Simulation summary

Crystal, Space group, System, Method, Remark, Result, measured
Sc5InO9, Cm, -, PBEsol, -, cell volume per atom 11 Å³ per atom, -
Ga8Te3SeS4, -, sheet, MS2, doubtful, ionization potential (IP) 5.5 eV, -
Li2ScBiS4, C2/m, "(010) surface, d_slab = 7.6 Å", SCAN, -, ionization potential (IP) 5.9 eV, -
ordered GaSe0.5S0.5, -, "neutral point defect Vac(Ga) (next to 1 Ga and 3 S) in a sheet, 36-atom supercell", LDA, doubtful, vacuum work function 5.7 eV, -
TiMoCo6, P-6m2, -, PBE, -, density of electronic states g(E) within roughly 0.4 eV on either side of the Fermi level 1.156 states/eV per atom, -
ordered NiGe0.5Si0.5, P21, "(100) surface, d_slab = 9.2 Å", PBEsol, -, specific surface energy 0.8 J m-2, -
MoN, P63/mmc, -, WC, -, density of electronic states g(E) within roughly 0.4 eV on either side of the Fermi level 0.446 states/eV per atom, -
Sc2InAlO6, R3, -, PBE, -, a-axis lattice constant 5.286 Å; c-axis length 14.16 Å, -
ZnGeCl6, -, "neutral point defect Ge(Zn) in a sheet, 32-atom supercell", PBE, -, calculated largest gap near EF 2.370 eV; calculated gap between the highest occupied and lowest unoccupied levels 1.588 eV, -
BaHfTe3, Pnma, "(100) surface, d_slab = 4.0 Å", PBE, -, calculated bandgap 0.3 eV, -
LaYO2I2, Imma, -, PBE+D3(BJ), -, a-axis lattice constant 5.693 Å; lattice constant b 5.708 Å; c-axis length 18.21 Å; calculated density 5.766 g/cm^3; mean nearest-neighbour distance 2.643 Å; average layer-to-layer distance 9.104 Å, -
Al2CS, R3m, "(11-20) surface, d_slab = 3.5 Å", PBE, -, ionization potential (IP) 4.9 eV, -
Ni6AlSi, P4/mmm, -, PBEsol, -, calculated bandgap 0.0 eV, -
MgGeN2, R-3m, -, PET-OMat-S (machine-learned potential), -, formation energy from the elements -0.4 eV per atom, -
fcc In, -, "(001) surface, d_slab = 7.2 Å", PBE, -, z_max − z_min of the slab's atomic positions 4.699 Å; minimum atomic pair distance r_min 3.347 Å, -
BaGe, Cmcm, -, LDA, -, a-axis lattice constant 4.940 Å; lattice constant b 11.80 Å; c-axis length 4.174 Å, "a = 5.057, b = 11.942, c = 4.299 Å (diffraction, on the paper's own axes)"
SnO, Pmn21, -, LDA, -, calculated bandgap 1.3 eV, "SnO (P4/nmm): band gap = 0.7 eV (indirect, optical absorption)"
ordered Ga0.25Al0.75Sb, R3m, -, PBE, -, calculated largest gap near EF 0.469 eV; calculated gap between the highest occupied and lowest unoccupied levels 0.469 eV, -
SiC, R3m, "(111) biaxial strain, ε∥ = +2%", PBEsol, -, a-axis lattice constant 3.144 Å; c-axis length 7.529 Å, -
Li2CuMoWO8, P1, "neutral point defect Vac(Li) (site 1 of 2), 26-atom supercell", PBE, -, net spin magnetisation per cell 0.999 Bohr magnetons; largest single-site spin moment (m_max) 0.572 Bohr magnetons, -
Ga2AsCl, Pmn21, -, PET-OMAD-S (machine-learned potential), -, formation energy from the elements -0.4 eV per atom, -
TiRu2Al, P4/mmm, "(110) surface, 10.7 Å film", PBE, doubtful: it includes the strain energy of another functional's geometry, specific surface energy 2.3 J m-2, -
Ga2AlP2As, P3m1, -, r2SCAN, -, calculated largest gap near EF 1.779 eV; calculated gap between the highest occupied and lowest unoccupied levels 1.779 eV, -
ThCl4, I41/amd, "(110) surface, d_slab = 11.9 Å", PBEsol, -, specific surface energy 0.3 J m-2, -
SnSi2Ge3, Imm2, "(010) surface, 18.2 Å film, hydrogen-capped", SevenNet-l3i5 (machine-learned potential), -, surface formation energy with respect to the bulk and H2 molecules 0.299 J m-2, -
Pt2Ni2GeSi3, Pm, "neutral point defect Vac(Pt) (site 2 of 2), 32-atom supercell", PW91, -, density of electronic states g(E) within roughly 0.4 eV on either side of the Fermi level 0.282 states/eV per atom, -
NbWSe4, P-6m2, "neutral point defect Nb(W), 24-atom supercell", r2SCAN+rVV10, doubtful, density of electronic states g(E) within roughly 0.4 eV on either side of the Fermi level 0.504 states/eV per atom, -
NbSnS2, P63/mmc, "Ga substituting for Sn, 1 in 8", PBE, -, substitution energy 0.1 eV, -
In3Ga3As2PSb3, Pm, -, SevenNet-0 (machine-learned potential), -, bulk modulus B0 42 GPa, -
BiSbBr6, C2, "sheet, 2 layers", HSE06+D3(BJ), -, ionization potential (IP) 7.2 eV, -
A-type Gd2O3, -, -, PBEsol, -, largest single-site spin moment (m_max) 6.759 Bohr magnetons, -
CdZn2SSe2, Cm, -, Stillinger-Weber (force field), -, bulk modulus B0 70 GPa, -